Calculated properties

Crystal & Symmetry & Theory & Remark & Calculated band gap [eV] & measured \\
\hline
Sr2ZnMoO6 & I4/m & HSE06 hybrid DFT & - & 3.64 & band gap = 2.7 eV (powder, diffuse reflectance) \\
Sc3Ni6Ge2 & Im-3m & r²SCAN+rVV10 & - & 0.00 & - \\
SrCa7Zn24O32 & P1 & B3LYP & - & 3.24 & - \\
hexagonal CsTbS$_{2}$ & P6$_{3}$/mmc, hexagonal & HSE06 hybrid DFT & 4f levels left out & 3.10 & - \\
Li2CaTiO4 & I-42m & r2SCAN meta-GGA & - & 4.98 & - \\
tetragonal Sr$_{8}$ZnMn$_{3}$Ge$_{8}$O$_{4}$S$_{24}$ & I-4, tetragonal & HSE06 hybrid DFT & - & 3.37 & - \\
monoclinic AgCd$_{8}$In$_{15}$Br$_{32}$ & Cm, monoclinic & HSEsol & - & 2.53 & - \\
orthorhombic BaZnOSe & Cmcm, orthorhombic & HSE06 hybrid DFT & - & 3.01 & - \\
orthorhombic NiGe & Pnma & DFT (PBEsol) & - & 0.00 & - \\
double perovskite Sr$_{2}$LuBiO$_{6}$ & - & HSE06 hybrid DFT & - & 3.60 & - \\
triclinic Lu$_{17}$Al$_{6}$MoO$_{36}$ & P1, triclinic & PBE0 & - & 4.31 & - \\
icosahedral boron arsenide (B$_{6}$As) & - & HSE06 hybrid DFT & - & 3.39 & band gap = 3.47 eV \\
Zn4Fe4Rh3VO16 & C2/m & HSE06 hybrid DFT & - & 1.86 & - \\
monoclinic Cu$_{2}$CdSiTeSe$_{3}$ & Cm, monoclinic & r²SCAN+rVV10 & - & 0.72 & - \\
orthorhombic ThCu$_{5}$Al$_{7}$ & Imm2, orthorhombic & r2SCAN meta-GGA & - & 0.00 & - \\
orthorhombic RbHfF$_{5}$ & Cmce, orthorhombic & r2SCAN meta-GGA & - & 7.49 & - \\